Q: What does optB88-vdW give for tetragonal PdSrAs (space group I41md, no. 109)?
A: The electronic density of states near the Fermi level (within about 0.4 eV) is 0.445 states/eV per atom.

Task: estimate the SOGGA result for SnPb5SiC (space group I-4).
Answer: electronic density of states near the Fermi level (within about 0.4 eV) 0.290 states/eV per atom

Q: What does WC give for monoclinic In3Sc6PN2 (space group C2/m, no. 12)?
A: The electronic density of states near the Fermi level (within about 0.4 eV) is 0.474 states/eV per atom.

Q: What does r²SCAN+SOC give for LaYMgAl (space group Imm2)?
A: The electronic density of states near the Fermi level (within about 0.4 eV) is 0.623 states/eV per atom.

Task: estimate the PBEsol result for orthorhombic Ga3In3NPSb4 (space group Pmm2, no. 25).
Answer: electronic density of states near the Fermi level (within about 0.4 eV) 0.141 states/eV per atom and highest Γ-point phonon frequency of the simulation cell 502.0 cm⁻¹

Task: estimate the r2SCAN result for orthorhombic Pb4Ni (space group Fmmm, no. 69).
Answer: electronic density of states near the Fermi level (within about 0.4 eV) 0.565 states/eV per atom and highest Γ-point phonon frequency of the simulation cell 132.9 cm⁻¹

Task: estimate the HSE12s+SOC result for Sc4Mo4Sn3Ge (space group I4mm).
Answer: electronic density of states near the Fermi level (within about 0.4 eV) 0.600 states/eV per atom

Task: estimate the PBEsol result for orthorhombic ZnNiSc2 (space group Cmmm, no. 65).
Answer: electronic density of states near the Fermi level (within about 0.4 eV) 0.705 states/eV per atom

Task: estimate the LDA result for orthorhombic Al2ZrZn3Ir6 (space group Immm, no. 71) (+1.5% biaxial strain in the (100) plane).
Answer: electronic density of states near the Fermi level (within about 0.4 eV) 0.256 states/eV per atom

Task: estimate the PBEsol result for Sc2Al2AsS3 (space group Imm2).
Answer: electronic density of states near the Fermi level (within about 0.4 eV) 0.507 states/eV per atom, G_VRH 33.07 GPa, Hill-averaged Young's modulus 86.58 GPa, highest Γ-point phonon frequency of the simulation cell 320.9 cm⁻¹, mixing energy relative to Sc4AsS3 and Al4AsS3 in the I4/mmm structure 93.98 meV atom⁻¹ and Hill-averaged Poisson ratio 0.309

Task: estimate the AM05 result for orthorhombic Ga3AgSc2 (space group Pmm2, no. 25).
Answer: electronic density of states near the Fermi level (within about 0.4 eV) 0.548 states/eV per atom

Q: What does r²SCAN+D3(BJ) give for tetragonal Li2W3 (space group I4/mmm, no. 139)?
A: The electronic density of states near the Fermi level (within about 0.4 eV) is 0.747 states/eV per atom.

Q: What does PBEsol give for orthorhombic In3Zr3Mg2 (space group C222, no. 21)?
A: The electronic density of states near the Fermi level (within about 0.4 eV) is 0.917 states/eV per atom and the highest Γ-point phonon frequency of the simulation cell is 278.8 cm⁻¹.

Q: What does HSE06 give for rhombohedral Au2PtBa3As3 (space group R32, no. 155)?
A: The electronic density of states near the Fermi level (within about 0.4 eV) is 0.179 states/eV per atom, the G_VRH is 31.87 GPa, the Hill-averaged Young's modulus is 81.31 GPa, the highest Γ-point phonon frequency of the simulation cell is 202.6 cm⁻¹, the mixing energy relative to BaAuAs and BaPtAs in the P-6m2 structure is -9.017 meV atom⁻¹ and the Hill-averaged Poisson ratio is 0.276.

Q: What does HSE12 give for triclinic Sn2NbHfS4Se4 (space group P-1, no. 2)?
A: The electronic density of states near the Fermi level (within about 0.4 eV) is 0.153 states/eV per atom.

Task: estimate the r2SCAN result for rutile vanadium(IV) oxide (space group P42/mnm, no. 136).
Answer: electronic density of states near the Fermi level (within about 0.4 eV) 0.462 states/eV per atom, spin polarization near the Fermi level 99.58 %, highest Γ-point phonon frequency of the simulation cell 644.7 cm⁻¹ and largest local spin magnetic moment μ_spin 0.960 Bohr magnetons

Q: What does r2SCAN give for monoclinic Ni5CuB6 (space group Cm, no. 8)?
A: The electronic density of states near the Fermi level (within about 0.4 eV) is 0.242 states/eV per atom.

Task: estimate the TASK result for ZrW3O8 (space group P1).
Answer: electronic density of states near the Fermi level (within about 0.4 eV) 0.290 states/eV per atom

Q: What does PBEsol+SOC give for orthorhombic AuPtIrMn (space group Pmmm, no. 47)?
A: The electronic density of states near the Fermi level (within about 0.4 eV) is 0.902 states/eV per atom, the largest local spin magnetic moment μ_spin is 3.616 Bohr magnetons and the largest orbital moment magnitude on any atom is 0.097 Bohr magnetons.

Q: What does r²SCAN+rVV10 give for orthorhombic MoNbTa2S8 (space group Pmm2, no. 25)?
A: The electronic density of states near the Fermi level (within about 0.4 eV) is 0.513 states/eV per atom.

Task: estimate the HISS result for Ti3Mo3C4N2 (space group P4mm) (on the lattice of Ti3Ta3C4N2).
Answer: electronic density of states near the Fermi level (within about 0.4 eV) 0.346 states/eV per atom

Q: What does LDA give for cubic ordered Al0.75Ga0.25Te (space group Pm-3m, no. 221)?
A: The electronic density of states near the Fermi level (within about 0.4 eV) is 0.346 states/eV per atom and the highest Γ-point phonon frequency of the simulation cell is 167.3 cm⁻¹.

Task: estimate the PBEsol result for tetragonal Sn4AuPd (space group P4/mmm, no. 123).
Answer: electronic density of states near the Fermi level (within about 0.4 eV) 0.459 states/eV per atom

Q: What does PBEsol give for hexagonal AlMo2TaB8 (space group P6/mmm, no. 191)?
A: The electronic density of states near the Fermi level (within about 0.4 eV) is 0.319 states/eV per atom, the G_VRH is 158.4 GPa, the Hill-averaged Young's modulus is 396.4 GPa, the c11 is 598.7 GPa, the c12 is 98.73 GPa and the c13 is 132.7 GPa.

Task: estimate the vdW-DF-C09 result for orthorhombic TiSe2 (titanium(IV) selenide) (space group Pbcn, no. 60) (-1.6% biaxial strain in the (001) plane) (remark: doubtful).
Answer: electronic density of states near the Fermi level (within about 0.4 eV) 0.414 states/eV per atom

Q: What does optB88-vdW give for Pt10SnGe (space group P-1)?
A: The electronic density of states near the Fermi level (within about 0.4 eV) is 0.863 states/eV per atom and the mixing energy relative to Pt5Ge and Pt5Sn in the C2/m structure is 11.64 meV atom⁻¹.

Task: estimate the PBEsol result for TaTi3Co2 (space group Fmm2).
Answer: electronic density of states near the Fermi level (within about 0.4 eV) 1.329 states/eV per atom, highest Γ-point phonon frequency of the simulation cell 288.6 cm⁻¹ and mixing energy relative to Ta2Co and Ti2Co in the I4/mcm structure 15.54 meV atom⁻¹

Q: What does LDA+SOC give for NiIrCo2 (space group F222)?
A: The electronic density of states near the Fermi level (within about 0.4 eV) is 1.616 states/eV per atom, the largest local spin magnetic moment μ_spin is 1.371 Bohr magnetons and the largest orbital moment magnitude on any atom is 0.113 Bohr magnetons.

Task: estimate the r2SCAN result for Mo8SiGe3 (space group P422).
Answer: electronic density of states near the Fermi level (within about 0.4 eV) 0.764 states/eV per atom

Q: What does r2SCAN give for Au3Ga (space group Pm-3m)?
A: The electronic density of states near the Fermi level (within about 0.4 eV) is 0.355 states/eV per atom and the highest Γ-point phonon frequency of the simulation cell is 158.5 cm⁻¹.

Q: What does r²SCAN+SOC give for cubic Ga4Mn (space group Im-3m, no. 229)?
A: The electronic density of states near the Fermi level (within about 0.4 eV) is 0.245 states/eV per atom, the largest local spin magnetic moment μ_spin is 1.989 Bohr magnetons and the largest orbital moment magnitude on any atom is 0.002 Bohr magnetons.
As measured, it has an ordered moment of 0.8 μB (cubic PtHg4 type, for Mn, 1.5 K, neutron powder diffraction).

Task: estimate the HSE06 result for orthorhombic AlMg2Zn3Y3La3 (space group Imm2, no. 44).
Answer: electronic density of states near the Fermi level (within about 0.4 eV) 0.752 states/eV per atom